Crystal & Space group & Case & lab value & Method & Volume [Å³ per atom] \\
\hline
CuAgGeO3 & Pmm2 & - & - & PBE & 13.5 \\
PdNi$_{3}$GeSi & Pmma, orthorhombic & 6 GPa & - & PET-OMat-S (machine-learned potential) & 12.2 \\
TaNb$_{3}$As$_{2}$P$_{2}$ & Pmm2, orthorhombic & -2.4% equibiaxial strain in (001) & - & r2SCAN & 16.3 \\
Hf$_{3}$GeO$_{8}$ & C2/m, monoclinic & - & - & MACE-MPA-0 (machine-learned potential) & 11.9 \\
Pt$_{5}$HgP & P4/mmm, tetragonal & - & - & PBE & 16.3 \\
Sr$_{2}$AlNbO$_{6}$ & P4/mmm, tetragonal & -0.8% equibiaxial strain in (001) & - & CHGNet 0.3.0+D3(BJ) (machine-learned potential) & 12.1 \\
ScLi$_{2}$ & I4/mmm, tetragonal & - & - & PET-OMat-S (machine-learned potential) & 20.3 \\
Sr2ZrSnO6 & I4/m & +1.5% biaxial strain in the (001) plane & - & PET-MAD-S 1.6 (machine-learned potential) & 13.9 \\
AgBaGaF$_{6}$ & P312, trigonal & - & - & PET-MAD-S 1.6 (machine-learned potential) & 17.0 \\
CaV$_{2}$O$_{6}$ & C2/m, monoclinic & -0.5% axial strain in the [001] direction & - & PBEsol & 14.5 \\
Pb3S2Te & P-3m1 & - & - & r2SCAN & 29.2 \\
NbWMoSi$_{6}$ & Fmm2, orthorhombic & - & - & PBEsol & 13.7 \\
K2TaNbO6 & Fm-3m & - & - & PBEsol & 12.7 \\
Pt$_{3}$TeSe$_{5}$ & P3m1, trigonal & +1.6% equibiaxial strain in (0001) & - & r²SCAN+D3(BJ) & 21.4 \\
V$_{5}$B$_{2}$Si T2 phase & - & +1.6% equibiaxial strain in (100) & unstrained V5B2Si (I4/mcm): volume 11.38 Å³/atom (diffraction) & PBEsol & 11.2 \\
TaNbCN & P4/mmm, tetragonal & -2.4% equibiaxial strain in (100) & - & BLYP & 11.2 \\
Ag3In4 & I4/mmm & - & - & LDA & 19.9 \\
Co$_{3}$PdFe$_{3}$ & R3, rhombohedral & - & - & revPBE & 12.3 \\
CoFe & Pm-3m, cubic & - & volume 11.66 Å³/atom (diffraction) & r2SCAN & 11.4 \\
Sr$_{2}$NbTiO$_{6}$ & I4/m, tetragonal & - & - & PBE & 12.9 \\
Tl2InScF6 & No. 225 & - & - & PET-MAD-S 1.6 (machine-learned potential) & 18.9 \\
BaSrPd$_{4}$As$_{4}$ & C2/m, monoclinic & - & - & PET-OMAD-S (machine-learned potential) & 20.1 \\
In$_{3}$GaO$_{6}$ & R-3, rhombohedral & R-3 chemical order, 12% hetero-pairs & - & SevenNet-0+D3(BJ) (machine-learned potential) & 12.2 \\
CuTlSe$_{2}$ & I-42d, tetragonal & -1.5% equibiaxial strain in (110) & unstrained CuTlSe2 (I-42d): volume 24.81 Å³/atom (diffraction) & PBE+D3(BJ) & 25.4 \\
Cs$_{2}$PtAuO$_{6}$ & Fm-3m, cubic & 15 GPa & - & PET-OMat-S (machine-learned potential) & 13.5 \\
Cs$_{2}$PbSnBr$_{6}$ & Fm-3m, cubic & +0.8% axial strain in the [001] direction & - & LDA & 37.9 \\
Li$_{2}$SnTeO$_{6}$ & R3, rhombohedral & - & Li2SnTeO6 (Pnn2): volume 10.89 Å³/atom (diffraction) & PBEsol & 10.5 \\
KNi2Se2 & I4/mmm & - & volume 20.49 Å³/atom (300 K, diffraction) & PET-MAD-S 1.6 (machine-learned potential) & 20.0 \\
neighborite (NaMgF$_{3}$) & - & - & volume 11.28 Å³/atom (diffraction) & PET-MAD-S 1.6 (machine-learned potential) & 11.1 \\
GeS$_{2}$ & P6$_{3}$/mmc, hexagonal & - & GeS2 (I-42d): volume 22.88 Å³/atom (diffraction) & PBE+D3(BJ) & 18.0 \\
CdAs$_{2}$O$_{6}$ & P-31m, trigonal & +0.75% equibiaxial strain in (0001) & unstrained CdAs2O6 (P-31m): volume 10.91 Å³/atom (293 K, diffraction) & PBEsol & 11.3 \\
C$_{3}$Si$_{5}$ & Cm, monoclinic & - & - & GFN1-xTB (tight binding) & 13.6 \\